DFT results

| Formula | Symmetry | Case | observed | Theory | Remark | Result |
|---|---|---|---|---|---|---|
| Zr5Sn3S (zirconium tin sulfide) | P63/mcm | V_{S}^×, supercell size: 36 atoms | - | r2SCAN+D3(BJ) | doubtful: the average over energy may be far from the value at the Fermi level itself, and can even change the other way | DOS within ~0.4 eV of EF 0.487 states/eV per atom |
| O1 S1 U1 | P4/nmm | - | ordered moment = 2 μB (PbFCl type, for U) | SCAN+rVV10 | - | maximum site-projected spin moment 2.053 μB |
| VCrRuGa | F-43m | - | - | PET-OMat-S (machine-learned potential) | without LO-TO splitting | maximum zone-center phonon frequency (no LO-TO splitting) 255 cm⁻¹ |
| intermetallic Fe5Al8 | I-43m | Bi_{Fe} (13-fold site), 1/10 substitution | - | r²SCAN | - | substitutional energy 3.38 eV |
| TiHf2NbTe8 (titanium hafnium niobium telluride) | P1 | Se_{Te} (site 8 of 8), 1/16 substitution | - | r2SCAN+D3(BJ) | - | DOS within ~0.4 eV of EF 0.437 states/eV per atom |
| (001)-oriented intermetallic Ir5Rh4 surface | Immm | t_film = 22.8 Å | - | HSE06 | doubtful: it includes the strain energy of another functional's geometry | specific surface energy 3.25 J m-2 |
| Zr3MnAl3Si2 (zirconium manganese aluminum silicide) | P-62m | (10-10) facet, t_film = 22.7 Å | - | SevenNet-l3i5 (machine-learned potential) | - | specific surface energy 1.81 J m-2 |
| Cs3RbK2Sb2 | P3m1 | - | - | LDA | doubtful: the gap is so narrow that the bands may be inverted | average electron effective mass 0.13 m_0 |
| Hg3Zn2Te5 (mercury zinc telluride) | Cm | Bi_{Te} (site 4 of 5), 1/15 substitution | - | PBEsol | - | substitutional energy 1.36 eV |
| Ba2AuCuAs2 (barium gold copper arsenide) | P-6m2 | (11-20) facet, t_film = 11.0 Å | - | r2SCAN+D3(BJ)-ATM+SOC | doubtful: it includes the strain energy of another functional's geometry | specific surface energy 0.83 J m-2 |
| intermetallic Mn3Fe3PtNi | P4mm | - | - | PBEsol | doubtful | a 3.540 Å; c-axis length 7.114 Å |
| Ca2WO5 (calcium tungsten oxide) | C2 | - | - | PBEsol | doubtful | mh* (harmonic average over directions) 2.318 m_0 |
| Cl6 Cs2 Se1 | Fm-3m | Se_{i}^×, 36 atoms per supercell, pure elements as reference | - | vdW-DF2 | doubtful: it includes the strain energy of another functional's geometry | ΔEf 1.27 eV |
| intermetallic Au4In5Sn3 | I-42m | - | - | PET-OMAD-S (machine-learned potential) | - | single-crystal elastic constant C44 8.67 GPa; VRH Poisson's ratio 0.432 |
| Ca2CdI6 | P-31m | sheet, 4 layers | - | HSE06+D3 | doubtful: the cell may not be fully relaxed | electron affinity χ 3.61 eV |
| antifluorite Mg2C | - | - | - | evGW0@r2SCAN | - | calculated energy band gap 1.38 eV |
| intermetallic La4RhIn | C2/c | - | - | r2SCAN+SOC | - | DOS within ~0.4 eV of EF 0.946 states/eV per atom |
| (110)-oriented intermetallic WMoAl2 surface | P4mm | t_film = 4.6 Å | - | PBEsol | - | work function 4.54 eV |
| As2 Br1 Cl1 Sr4 | P2/m | - | - | PBEsol | doubtful | average electron effective mass 0.39 m_0 |
| S1 Te1 W1 | - | Bi_{Te} in a sheet, 1/12 substitution | - | HISS | doubtful | electron affinity χ 4.62 eV |
| Ag3 P1 S4 | Pmn21 | Ir_{P}, 1/4 substitution | - | r²SCAN | - | substitutional energy 1.76 eV |
| RuIr4 | R-3m | (10-11) surface, 4.7 Å film | - | LDA | doubtful: it includes the strain energy of another functional's geometry | specific surface energy 3.72 J m-2 |
| Ni12ZnGe3 | Im-3m | - | - | PBEsol | - | ρ_calc 9.360 g cm⁻³; average distance from each atom to its closest neighbor 2.488 Å; a 7.050 Å; average bond length from Ge to its 12 closest atoms 2.491 Å; average bond length from Zn to its 12 closest atoms 2.498 Å |
| intermetallic SrAl | - | (11-20) surface slab, ~9 Å thick, outermost Al replaced by Sn | - | HSE06 | - | DOS within ~0.2 eV of EF 0.381 states/eV per atom |
| Mg5Zn3 | C2/m | Au substituting for Zn (next to 8 Mg and 4 Zn), 1 in 12 | - | PBEsol | - | a 6.212 Å; unit-cell parameter b 6.205 Å; c-axis length 8.287 Å; ⟨dNN⟩ (dopant site, 12-fold coordination) 2.913 Å; change in average atomic volume -0.010 % |
| InAl4Sb5 (indium aluminum antimonide) | I-4 | - | - | PET-OMat-S (machine-learned potential) | - | formation enthalpy -0.14 eV/atom |
| CrV2WN4 | P-6m2 | O substituting for N (next to 3 V and 3 W), 1 in 16 | - | LDA | - | DOS within ~0.4 eV of EF 0.558 states/eV per atom |
| Ag2 Ca1 Ge1 Si1 | I4mm | - | - | SevenNet-l3i5 (machine-learned potential) | - | average volume per atom 20.2 Å³ per atom |
| Sr2CuGaO3S | P4/nmm | (100) surface, 9.6 Å film | - | r2SCAN+D4 | - | electron affinity χ 2.73 eV |
| tetragonal zircon BiVO4 | - | - | volume = 14.63 Å³/atom (diffraction) | r²SCAN | - | average volume per atom 14.4 Å³ per atom |
| intermetallic V6PtIn | Pm-3 | Vac_{In}^×, supercell size: 32 atoms | - | PBEsol | - | DOS within ~0.4 eV of EF 1.286 states/eV per atom |
| Zr2S (zirconium sulfide) | P-3m1 | (11-20) facet, t_film = 3.5 Å | - | r2SCAN+SOC | - | DOS within ~0.2 eV of EF 1.552 states/eV per atom |